PBE+D3 gives rhombohedral rubidium chlorate (space group R3m) a cell volume per atom of 18.0 Å3/atom. As measured, RbClO3 (R3m) has a volume of 17.51 Å³/atom (diffraction).
r2SCAN+D4 predicts that rock salt lanthanum nitride has a longitudinal sound speed cl of 5.81 km/s, a vT of 3.27 km/s and a ΘD of 409 K. As measured, it has a Debye temperature of 300 K (B1, calorimetric, computed per mole of metal atoms only, low-temperature specific heat).